[G₀W₀@PBE] monoclinic Tl2Hg3Se4 (C2/c, no. 15), on the r2SCAN+rVV10 structure: calculated least direct gap = 1.80 eV; vs experiment: optical gap 1.57 eV (at an unstated temperature)
[QSGW with the vertex] sillenite Bi12SiO20, on the r2SCAN structure: calculated least direct gap = 4.79 eV
[HISS] cubic YPtSb (F-43m, no. 216), on the r2SCAN structure: calculated least direct gap = 0.98 eV; vs experiment: band gap 0.16 eV (high-temperature resistivity)
[r²SCANh] TiFe (Pm-3m): lattice constant a = 3.048 Å; vs experiment: a = 2.976 Å (bcc)
[r²SCANh] buetschliite (K2Ca(CO3)2): calculated least direct gap = 6.05 eV
[BEEF-vdW] monoclinic Bi7O5F11 (C2, no. 5) (remark: it relaxed far from the starting structure): formation energy = -2.14 eV/atom
[AM05] hexagonal Ti2InC (P63/mmc, no. 194): lattice constant a = 3.104 Å, lattice constant c = 14.039 Å; vs experiment: a = 3.134, c = 14.077 Å (polycrystal, X-ray diffraction)
[PBE0] NdFeO3 perovskite: formation energy = -2.71 eV/atom; vs experiment: formation enthalpy -1358 kJ/mol (298.15 K, solid-state electrochemical cells and DSC)